Calculations on Ce2CuGa3 (P3m1) with r2SCAN yield a density ρ of 6.99 g/cm3, an energy above the lowest-energy combination of other phases of 11 meV atom⁻¹, a cohesive energy (E_coh) of 3.98 eV per atom and a D(E_F) of 0.33 per eV per atom.
In experiments on CaO (Fm-3m), the density is 3.32 g/cm³ (293 K, approximate) and the cohesive energy is 5.505 eV per atom. With r2SCAN, we obtain for CaO a density ρ of 3.38 g/cm3 and a cohesive energy (E_coh) of 5.68 eV per atom.
With r2SCAN, from the Fermi surface, we obtain for cubic Laves phase TmAl2 a mean plasma energy ħω_p of 4.00 eV.
Calculations on the tetragonal CsAuSnS3(210) surface (P4/mcc) with r2SCAN+rVV10 (remark: perhaps lowered by a distortion) yield a surface formation energy of 0.34 J m⁻².
Experimentally, ScAs (Fm-3m) has a volume of 20.39 Å³/atom (diffraction). Calculations on NaCl-type ScAs with r2SCAN yield an atomic volume of 20.5 A^3/atom.
Calculations on the perovskite TbGaO3(100) surface with r2SCAN+rVV10 (remark: 4f levels left out) yield an ionization energy of 6.52 eV.
Calculations on trigonal CoAuSn2 (P-3m1) with r2SCAN+rVV10 (remark: the magnetic order is undecided) yield a largest site-resolved magnetic moment of 0.58 μB, a J_s of 0.00 T, a magnitude of the spin polarization at the Fermi level of 0.00 % and a lowest energy among non-FM spin configurations, referenced to FM of -3 meV per magnetic atom.
In the lab, Sc2Si2O7 (Fd-3m) shows a density of 4.28 g/cm³ (pyrochlore). With r2SCAN, we obtain for pyrochlore Sc2Si2O7 a density ρ of 4.28 g/cm3, an energy above the lowest-energy combination of other phases of 71 meV atom⁻¹ and a cohesive energy (E_coh) of 6.74 eV per atom.